Formula; Symmetry; System; Method; Remark; Magnetic moment [μB per atom]; measured
AgFeOSe; R3m; -; DFT (PBE); -; 0.91; -
Cr6Fe6B; Fd-3m; -; DFT (PBE); -; 0.29; -
FeCo2Mn; P4mm; -; r2SCAN meta-GGA; -; 2.40; -
CrRuCl3Br3; R3; -; DFT-LDA; -; 0.26; -
ZrCrMo4N6; P3m1; -; DFT (PBE); -; 0.11; -
TiNiAl; Amm2; +1% uniaxial strain along [010]; DFT-LDA; -; 0.10; -
C14 Laves phase TiFe2; P63/mmc; uniaxially strained by +1.2% along [0001]; r2SCAN meta-GGA; doubtful; 1.12; -
wolframite-type ferrous tungstate; -; uniaxially strained by +2% along [001]; DFT (PBEsol); -; 0.67; -
HfV2GeO8; P-4m2; -; DFT (PBEsol); -; 0.17; -
NbCoAl2; P4/mmm; -; DFT (PBE); doubtful; 0.16; -
FeInO3; R32; -; AM05; -; 0.00; -
barium ruthenium trioxide; Imma; in the SrRuO3 lattice; DFT-LDA; -; 0.21; unstrained BaRuO3 (3C cubic perovskite, Pm-3m): saturation moment per atom 0.16 μB
Li4BiNi3O8; R-3m; -; r2SCAN meta-GGA; -; 0.31; -
Ru4HgPb; P-6m2; -; SCAN; doubtful; 0.70; -
Ir2FeSn; Fm-3m; -; r2SCAN meta-GGA; -; 1.15; -
TiVO3; R3c; at 5 GPa; revPBE; -; 0.29; -